{"formula": "ZnBi2Te4", "case": "sheet", "xc": "DFT-PBE", "E_vac − E_CBM [eV]": 4.46}
{"formula": "LaLuO3", "sg": "R-3c", "case": "at 4 GPa", "xc": "PBEsol+D3", "volume [A^3/atom]": 14.0}
{"formula": "SrTiO3", "sg": "R3m", "xc": "DFT-PBEsol", "remark": "doubtful: the cell is unstable against strain in DFT", "G_VRH [GPa]": 82.34, "Young's modulus E in the Hill approximation [GPa]": 211.7, "elastic modulus C11 [GPa]": 311.0, "elastic modulus C12 [GPa]": 108.5, "elastic modulus C13 [GPa]": 87.49, "elastic modulus C33 [GPa]": 292.9, "measured": "SrTiO3 (Pm-3m): Young's modulus = 285 GPa; SrTiO3 (perovskite, cubic, Pm-3m): shear modulus = 116.78 GPa (298 K, Hill average of single-crystal constants, ultrasonic pulse)"}
{"formula": "HfPtTe4", "sg": "#10", "xc": "r2SCAN+rVV10", "electronic DOS in a window of about ±0.2 eV centered on the Fermi energy [states/eV per atom]": 0.267}
{"formula": "NbReMo2Se8", "sg": "#44", "xc": "PBE+D3(BJ)", "volume [A^3/atom]": 19.9}
{"formula": "yttrium scandate (YScO3)", "sg": "#167", "xc": "MACE-MPA-0 (machine-learned potential)", "volume [A^3/atom]": 12.8}
{"formula": "Ga3N2P", "sg": "#156", "xc": "PBE+SOC", "remark": "doubtful: it includes the strain energy of another functional's geometry", "E_f [eV per atom]": -0.32}
{"formula": "Bi2IrAlO6", "sg": "#123", "xc": "vdW-DF-cx", "calculated band-gap energy [eV]": 0.00}
{"formula": "MgCoTi2O6", "sg": "#146", "case": "on the lattice of MgMnTi2O6", "xc": "PBE+U", "magnetization M [μ_B/atom]": 0.30}
{"formula": "Cd3In2O6", "sg": "R3m", "xc": "DFT-PBE", "remark": "doubtful: it includes the strain energy of another functional's geometry", "E_f [eV per atom]": -1.22}
{"formula": "BaSrMn2O6", "sg": "#187", "case": "-1.2% uniaxial strain along [1-100]", "xc": "DFT (r2SCAN)", "remark": "not the ground state", "average electron effective mass [mₑ]": 0.95}
{"formula": "HfTiNb2N4", "sg": "P2/m", "case": "+1.5% biaxial strain in the (001) plane, other dimensions held", "xc": "PET-MAD-S 1.6 (machine-learned potential)", "strain energy [meV atom⁻¹]": 7.793, "half-trace of the in-plane stress tensor (compression negative) [GPa]": 7.518}
{"formula": "Y2ScGaN4", "sg": "#160", "xc": "r2SCAN+rVV10", "remark": "doubtful: it includes the strain energy of another functional's geometry", "E_f [eV per atom]": -1.60}
{"formula": "ordered AlP0.5Sb0.5", "sg": "#123", "xc": "revPBE", "electronic DOS in a window of about ±0.2 eV centered on the Fermi energy [states/eV per atom]": 0.473}
{"formula": "Ti2PtSe2Te4", "sg": "P3m1", "xc": "rev-vdW-DF2", "electronic DOS in a window of about ±0.2 eV centered on the Fermi energy [states/eV per atom]": 0.506}
{"formula": "MgZrSb2", "sg": "R-3m", "case": "on the lattice of MgZrBi2", "xc": "DFT-PBEsol", "average nearest-neighbor distance [Å]": 2.977, "average distance from the Sb site to its 6 nearest neighbors [Å]": 2.995}
{"formula": "W2Mo2Ge3Si5", "sg": "#6", "xc": "DFT (r2SCAN)", "volume [A^3/atom]": 14.0}
{"formula": "Gd2CuAl12", "sg": "P4/nbm", "xc": "PBE+U", "maximum site-projected spin moment [Bohr magnetons]": 6.930}
{"formula": "Hf4Co7Ge6", "sg": "Im-3m", "case": "-4.5% biaxial strain in the (001) plane", "xc": "DFT-PBE", "electronic DOS in a window of about ±0.4 eV centered on the Fermi energy [states/eV per atom]": 0.454, "strain energy [meV atom⁻¹]": 64.81, "half-trace of the in-plane stress tensor (compression negative) [GPa]": -17.38}
{"formula": "SnSSe", "case": "sheet", "xc": "DFT-PBE", "remark": "doubtful", "VBM depth below vacuum [eV]": 5.53}
{"formula": "Hf2Mo2Se5Te3", "sg": "#156", "xc": "optB88-vdW", "calculated band-gap energy [eV]": 0.00}
{"formula": "rock-salt vanadium carbide", "xc": "DFT-PBE", "electronic DOS in a window of about ±0.2 eV centered on the Fermi energy [states/eV per atom]": 0.571, "average electron speed at the Fermi level [10⁵ m/s]": 4.609, "G_VRH [GPa]": 211.8, "Young's modulus E in the Hill approximation [GPa]": 516.4, "elastic modulus C11 [GPa]": 642.9, "elastic modulus C12 [GPa]": 138.5, "measured": "shear modulus = 163 GPa (polycrystal, 298 K), Young's modulus = 420 GPa"}
{"formula": "TiCo2Al", "sg": "P4/mmm", "xc": "RPBE", "electronic DOS in a window of about ±0.2 eV centered on the Fermi energy [states/eV per atom]": 0.438, "average electron speed at the Fermi level [10⁵ m/s]": 3.401, "spin polarisation near the Fermi level [%]": 71.96, "maximum site-projected spin moment [Bohr magnetons]": 0.668, "measured": "TiCo2Al (Fm-3m): ordered moment = 0.35 μB (for Co)"}
{"formula": "ordered In0.8Ga0.2Sb", "sg": "#160", "case": "at 6 GPa", "xc": "PBE+D3(BJ)", "remark": "doubtful", "electronic DOS in a window of about ±0.2 eV centered on the Fermi energy [states/eV per atom]": 0.022}